[r2SCAN+rVV10] CuMnVSe4 [#6]: atomic volume = 20.1 A^3/atom
[r²SCAN] TaO2F [P3121]: rigidity modulus = 76 GPa, elastic modulus = 190 GPa
[r2SCAN+DMFT at 600 K, paramagnetic] Rh4TcO8 [#166], double counting: following, bands: r2scan, kelvin: 600: DMFT-calculated electronic gap of the paramagnet = 1.2 eV, DMFT persistent local moment = 2.66 Bohr magnetons, instantaneous local moment (DFT+DMFT) = 2.87 Bohr magnetons
[r²SCAN] silver gallium sulfide [#140]: atomic volume = 20.1 A^3/atom; vs measured: AgGaS2 (I-42d): volume 21.30 Å³/atom (diffraction)
[r2SCAN+rVV10] Au5SbS4 [#14]: formation energy from the elements = -0.07 eV atom⁻¹
[r2SCAN+rVV10] FeCoRhSbAs4 [#186]: atomic volume = 18.2 A^3/atom
[r²SCAN] Ta8Mn7In5 [#115]: volumetric mass density = 11.73 g/cm³, E_hull (compound itself excluded from the hull) = 30 meV atom⁻¹, cohesive energy per atom = 4.97 eV atom⁻¹, DOS(E_F) = 0.28 per eV per atom
[r2SCAN+D4] Ag2Bi4Se7 [#166]: formation energy from the elements = -0.33 eV atom⁻¹
[the learned potential PET-MAD, at its own relaxed structure and not DFT's] InSi3N5 [#11]: mean atomic volume of the MLFF-optimized structure = 11.88 A^3/atom, E_f (MLIP energies, MLIP-relaxed geometries) = -0.853 eV atom⁻¹, ΔE_MLIP vs. competing phases (all phases MLIP-relaxed) = 156 meV atom⁻¹
[a learned potential, on a structure that the potential relaxed and DFT didn't] La2CoSb3 [#11]: equilibrium volume V_0 from ML force field relaxation only (no DFT relaxation) = 27.70 A^3/atom, MLFF formation energy E_form of the MLFF-optimised structure without DFT re-optimisation = -0.925 eV atom⁻¹, ΔE_MLIP vs. competing phases (MLIP-relaxed, not DFT-relaxed) = 102 meV atom⁻¹
[r²SCAN] Mo3N4 [#51]: formation energy from the elements = -0.52 eV atom⁻¹
[r2SCAN+rVV10] GeBN2Cl [#1]: atomic volume = 17.2 A^3/atom
[the RPA on formation and cohesion (on r2SCAN's orbitals)] Sc2NiPt2Si2 [#55]: RPA energy of formation ΔE_f = -1.11 eV atom⁻¹, E_coh (RPA) = 5.71 eV atom⁻¹
[r2SCAN+rVV10] HfOSe [#198], (111) slab: specific surface energy = 0.96 J/m^2
[r²SCAN] vanadium oxyhydroxide [#33] (remark: not an altermagnet): current spin polarization along the optimal direction = 0.00 %, maximum altermagnetic spin splitting = 0.00 eV, average AM spin splitting = 0.000 eV
[r²SCAN] Y2BiSe [#194]: atomic volume = 28.2 A^3/atom
[r2SCAN+U] Ni2FeInMo2O8 [Pmma]: maximum on-site magnetic moment = 3.75 Bohr magnetons, magnetization = 0.07 T, E(lowest non-FM order) − E(FM) = -139.7 meV per magnetic atom
[r2SCAN+U] Y3GaO6 [#148]: volumetric mass density = 5.34 g/cm³
[r2SCAN+U] Mg2FeOsO6 [R3], (0001) surface: specific surface energy = 1.30 J/m^2
[r²SCAN] Sr2RhO5 [P21/c], (10-1) surface (remark: perhaps lowered by a distortion): specific surface energy = 0.64 J/m^2
[HSE06] BeMnAl2O6 [#33]: Young's modulus calculated with HSE06 = 385 GPa, modulus of rigidity from HSE06 = 156 GPa, bulk modulus K at the HSE06 level = 238 GPa, specific Young's modulus = 91.3 GPa cm³/g
[r²SCAN] HfSn3 [#21]: formation energy from the elements = -0.14 eV atom⁻¹
[the RPA on formation and cohesion (on r2SCAN's orbitals)] Sc2NiPt [#225]: RPA energy of formation ΔE_f = -0.88 eV atom⁻¹, E_coh (RPA) = 5.31 eV atom⁻¹
[the RPA on formation and cohesion (on r2SCAN's orbitals)] quartz-type aluminum arsenate (remark: from grey As): RPA energy of formation ΔE_f = -2.29 eV atom⁻¹; vs measured: formation enthalpy -1431.1 kJ/mol, or -2.4721 eV/atom (298.15 K)